First-principles data

CaY2Ru (space group P4/mmm) / OFR2 (remark: doubtful: it includes the strain energy of another functional's geometry) / formation energy: -0.19 eV/atom
Rb4ZnP2 (space group R-3m) / rSCAN (remark: doubtful: it includes the strain energy of another functional's geometry) / formation energy: -0.47 eV/atom
C3Ta2Ti2 (space group C2/m, no. 12) / HSE (remark: doubtful: it includes the strain energy of another functional's geometry) / formation energy: -0.94 eV/atom
Ta2NbVO10 (space group Pm) / GGA-PBEsol / formation energy: -2.61 eV/atom
AgO2Pd (space group P2/m, no. 10) / r²SCAN / formation energy: -0.44 eV/atom
Ba2CaPbSe4 (space group P2/m, no. 10) / PBEsol+D3(BJ) (remark: doubtful: it includes the strain energy of another functional's geometry) / formation energy: -1.63 eV/atom
CaPd4Ga2Al (space group R-3m) / r²SCAN / formation energy: -0.75 eV/atom
AlTi3 (space group P63/mmc, no. 194) / r²SCAN+D3(BJ)-ATM / formation energy: -0.31 eV/atom [expt.: formation enthalpy -100 kJ/mol, or -0.26 eV/atom]